DFT results

HSE06 run on Ti5O9(SO3) in No. 2 finished: average volume per atom = 11.7 Å^3/atom
r2SCAN+rVV10 run on Gd2MnIrB4 in No. 11 finished: average volume per atom = 12.5 Å^3/atom
r2SCAN+rVV10 run on Cu2ZnGe5P8 in P-4 finished: average volume per atom = 19.1 Å^3/atom
r2SCAN run on Li4AsSe4I in No. 82, spin polarization neglected finished: average volume per atom = 25.3 Å^3/atom
r2SCAN+rVV10 run on PbBi3Te2 in P-3m1 finished: average volume per atom = 33.5 Å^3/atom
r2SCAN run on La6Mg23Bi in No. 225 finished: average volume per atom = 26.6 Å^3/atom
r2SCAN run on HgGe2Si20P6H6 in R-3 finished: average volume per atom = 21.8 Å^3/atom
HSE06 run on SrPt2As2 in No. 14 finished: average volume per atom = 21.9 Å^3/atom
r2SCAN+rVV10 run on Cs4OCl2 in No. 65 finished: average volume per atom = 44.0 Å^3/atom
rev-vdW-DF2 run on As2Te2Se in No. 166 finished: average volume per atom = 26.7 Å^3/atom
r2SCAN run on Hf3TaNi2 in No. 227 finished: average volume per atom = 17.3 Å^3/atom
r2SCAN run on Sr2AuScO4 in I4/mcm finished: average volume per atom = 16.5 Å^3/atom
r2SCAN run on InAlF4 in No. 9 finished: average volume per atom = 13.6 Å^3/atom
r2SCAN+rVV10 run on Tl2In10Sn3Te19 in No. 5 finished: average volume per atom = 36.3 Å^3/atom
r2SCAN+rVV10 run on K2NaTe2I in No. 194 finished: average volume per atom = 39.3 Å^3/atom
r2SCAN+rVV10 run on CuCl2 in Pnma finished: average volume per atom = 21.0 Å^3/atom; vs observed: CuCl2 (C2/m): volume 21.92 Å³/atom (diffraction)
r2SCAN run on ZnAl4 in I4/m finished: average volume per atom = 15.7 Å^3/atom
r2SCANh run on La2(N3)NF2 in C2/m finished: average volume per atom = 16.7 Å^3/atom
r2SCAN+U run on Mg2Ni3O8 in No. 12 finished: average volume per atom = 9.6 Å^3/atom
r2SCAN+rVV10 run on MgAl2SnS5 in No. 164 finished: average volume per atom = 21.9 Å^3/atom
r2SCAN run on InGa3N4 in Cm finished: average volume per atom = 12.4 Å^3/atom
LDA run on pyrite copper ditelluride finished: average volume per atom = 22.4 Å^3/atom
r2SCAN+rVV10 run on ThSn3N in No. 129 finished: average volume per atom = 24.9 Å^3/atom
r2SCAN run on CoGa4 in No. 166 finished: average volume per atom = 16.6 Å^3/atom